When MgScS2I (space group I-4m2) (on the lattice of MgScSe2I) is calculated with WC, the theoretical band gap is 1.86 eV.
We ran SevenNet-l3i5 (machine-learned potential) on Cd5STe4 (space group R3m) and found that its formation enthalpy is -0.48 eV per atom.
When rhombohedral AuSbO$_2$ (space group R$\bar{3}$m) is calculated with MACE-MPA-0 (machine-learned potential) (remark: without LO-TO splitting), the highest-frequency Γ mode without LO–TO splitting is 451 cm^-1.
When rhombohedral CsLuF$_4$ (space group R$\bar{3}$m) is calculated with PET-MAD-S 1.6 (machine-learned potential), the wavenumber of the lowest-lying optical phonon at the Brillouin zone centre (negative if imaginary) is 53.78 cm^-1.
We ran PBEsol on monoclinic ZnSiO$_3$ (space group Cm) ((001) biaxial strain, ε = -1%) and found that its volume is 9.8 A^3/atom. Experimentally, unstrained ZnSiO3 (C2/c) has a volume of 11.05 Å³/atom (diffraction).
When Ge2Bi2Te5 (space group Cm) is calculated with r²SCAN, the volume is 33.4 A^3/atom.
We ran vdW-DF-C09 on rhombohedral Ge$_2$As$_2$STe$_4$ (space group R3m) and found that its effective mass of electrons is 0.17 m₀.
When cubic PdSi (space group P2$_1$3) is calculated with vdW-DF-C09, the formation enthalpy is -0.43 eV per atom. Experiment gives PdSi (Pnma) a formation enthalpy of -54 kJ/mol.
We ran r²SCAN on orthorhombic SnSiO$_4$ (space group Pmma) and found that its volume is 22.1 A^3/atom.
When orthorhombic SnGeSi$_2$O$_8$ (space group Imm2) (external pressure of 5 GPa) is calculated with PBE, the hole conductivity effective mass (directional harmonic mean) is 1.315 m₀.
When VNbSe4 (space group Cmmm) (+2% biaxial strain in the (001) plane, other dimensions held) is calculated with PBE, the electronic DOS in a window of about ±0.2 eV centered on the Fermi energy is 0.741 states/eV per atom, the spin polarisation in the vicinity of the Fermi level is 19.19 % and the largest local magnetic moment (spin contribution) is 0.808 Bohr magnetons.
When CdZnTe2 (space group P3m1) (-2% uniaxial strain along [11-20]) is calculated with r²SCAN, the theoretical direct band gap is 1.063 eV.